Calculated properties

With PET-MAD-S 1.6 (machine-learned potential), we obtain for Ti7In (Fm-3m) a volume per atom of 18 Å³/atom. Calculations on the barium gold gallium germanide BaAu2GaGe (I-4m2, no. 119) (-0.75% (110) biaxial strain) with mBEEF yield a volume per atom of 23 Å³/atom. Calculations on CaInGeH (P3m1, no. 156) with LAK yield a volume per atom of 22 Å³/atom. With PBEsol, we obtain for Sn3As2S6 (P-3, no. 147) a volume per atom of 25 Å³/atom. With rVV10, we obtain for the vanadium sulfide V3S2 (I4/mmm, no. 139) a volume per atom of 15 Å³/atom. With PET-MAD-S 1.6 (machine-learned potential), we obtain for the yttrium scandium vanadium oxide YScV2O8 (I-4, no. 82) (+1.5% (001) biaxial strain) a volume per atom of 11 Å³/atom. With r2SCAN+rVV10, we obtain for KLiTe (Pnma) a volume per atom of 28 Å³/atom. Measurements on KLiTe (P4/nmm) find a volume of 30.12 Å³/atom (diffraction). Calculations on intermetallic Mg4LiAg2 (R-3m, no. 166) with SevenNet-0 (machine-learned potential) yield a volume per atom of 21 Å³/atom. With rVV10, we obtain for Y2H2SeS3 (Pm) (-0.75% uniaxial strain along [010]) a volume per atom of 22 Å³/atom. With BEEF-vdW, we obtain for intermetallic Mg3ZrIr4 (P4/mmm, no. 123) a volume per atom of 16 Å³/atom. Calculations on TeSe2 (C2/m) (-4.5% biaxial strain in the (100) plane) with rev-vdW-DF2 yield a volume per atom of 30 Å³/atom. With AM05, we obtain for the silver rhodium telluride AgRhTe2 (R-3m, no. 166) a volume per atom of 27 Å³/atom. With rev-vdW-DF2, we obtain for the lanthanum palladium lead silicide LaPdPb2Si (I4mm, no. 107) a volume per atom of 25 Å³/atom. With PBE0+SOC, we obtain for InAl7As5P3 (R3m, no. 160) a volume per atom of 23 Å³/atom. With PBEsol, we obtain for Ge2SnTe4 (C2/m, no. 12) a volume per atom of 29 Å³/atom. Calculations on V4C2PS (P-6m2, no. 187) with PBEsol yield a volume per atom of 11 Å³/atom.